trirutile cobalt antimonate / DFT (PBE) / mean density of states in a window of roughly ±0.4 eV centred on EF: 0.170 states/eV per atom / spin polarisation near the Fermi level: -76.69 % / largest local magnetic moment (spin contribution): 2.732 Bohr magnetons; vs measured: ordered moment 3.3 μB (for Co, give or take 0.2, extrapolated to 0 K, by neutron diffraction)
InScAl2N4 (space group Pm) / PET-OMat-S (machine-learned potential) / mean atomic volume: 12.7 Å3/atom
beta-CuPd / DFT (PBEsol) / ⟨vF⟩: 3.764 10⁵ m/s / shear modulus (VRH average): 52.26 GPa / Young's modulus E in the Hill approximation: 143.3 GPa / c11: 207.9 GPa / c12: 174.2 GPa / c44: 106.3 GPa
monoclinic W₂ZnMgO₈ (space group P2, monoclinic), pressurized to 4 GPa / DFT (PBE) / mean atomic volume: 11.0 Å3/atom
Pb2SSe, sheet / PW91 (remark: doubtful) / harmonic average of the effective mass of holes over crystal directions: 0.220 m_e
trigonal VHfN₂ (space group P3̄m1, trigonal) / PET-OMat-S (machine-learned potential) / formation energy from the elements: -1.15 eV atom⁻¹
orthorhombic NbTaO₅ (space group Cmcm, orthorhombic) / r2SCAN meta-GGA (remark: doubtful) / harmonic average of the effective mass of holes over crystal directions: 1.482 m_e
GaAl3As3P (space group R3m) / WC / calculated minimum direct energy gap: 1.286 eV
tetragonal Fe₂CsSiAs (space group I4mm, tetragonal), nonmagnetic calculation / SCAN (remark: doubtful: it includes the strain energy of another functional's geometry) / ΔE relative to the FM-initialized calculation: 304.9 meV per Fe atom
cubic rubidium cadmium chloride / DFT (PBE) (remark: without LO-TO splitting) / highest Γ-point phonon frequency: 222 cm⁻¹
orthorhombic W₃NbSi₈ (space group Cmmm, orthorhombic) / MACE-MPA-0 (machine-learned potential) / mean atomic volume: 13.7 Å3/atom
trigonal PbC₅ (space group P3m1, trigonal) / r2SCAN meta-GGA / calculated density: 7.596 g/cm^3 / average nearest-neighbour interatomic distance: 1.688 angstrom / cell parameter a: 2.713 angstrom / lattice constant c: 9.166 angstrom / mean distance between the lead site and the 4 closest atoms: 2.653 angstrom
rhombohedral SnSiO₄ (space group R3̄m, rhombohedral), pressurized to 8 GPa / DFT (PBEsol) (remark: doubtful) / harmonic average of the effective mass of holes over crystal directions: 3.733 m_e
monoclinic MoPAs (space group Cm, monoclinic), +2.4% uniaxial deformation along [100] / SevenNet-0 (machine-learned potential) / mean atomic volume: 16.0 Å3/atom
monoclinic AlGaIn₂P₄ (space group Cm, monoclinic), -2% (001) biaxial strain / r2SCAN meta-GGA / ΔE vs. the undeformed cell: 8.094 meV atom⁻¹ / mean in-plane stress (negative in compression): -2.878 GPa
Ti2Ag (space group I4/mmm), -1.5% uniaxial strain along [110] / PET-OMat-S (machine-learned potential) / minimum optical phonon frequency ω_min at the Γ point (imaginary modes negative): 119.2 cm⁻¹
tetragonal tricadmium silicate (space group P4/nmm, tetragonal), +0.5% (001) biaxial strain / DFT (PBEsol) / calculated energy band gap: 0.95 eV
trigonal C₃Si (space group P3m1, trigonal) / HSE06@PBE / calculated energy band gap: 2.10 eV
monoclinic Na₅Cl₃I₂ (space group C2/m, monoclinic), -1% (001) biaxial strain / HSE06@PBE / calculated energy band gap: 4.36 eV
LN-type zinc metastannate / DFT (PBEsol) (remark: doubtful) / mean distance between the zinc site and the 6 closest atoms: 2.151 angstrom
hexagonal MoSSe (space group P6̄m2, hexagonal), -0.8% (0001) biaxial strain / GFN1-xTB (tight binding) (remark: doubtful: it relaxed to a cell whose proportions differ from the given one's by over 8%) / ΔE vs. the undeformed cell: 1.299 meV atom⁻¹ / mean in-plane stress (negative in compression): -1.397 GPa
orthorhombic Ca₂Rb₂Cl₅Br (space group Cmmm, orthorhombic), in the Cs₂Ca₂Cl₅Br lattice / rev-vdW-DF2 / minimum optical phonon frequency ω_min at the Γ point (imaginary modes negative): -45.66 cm⁻¹
monoclinic zirconium oxide, +0.75% (001) biaxial strain / DFT-LDA / me*: 1.39 m_e
trigonal In₄TeSe₂S (space group P3m1, trigonal) / PBE0@PBE / calculated minimum direct energy gap: 1.446 eV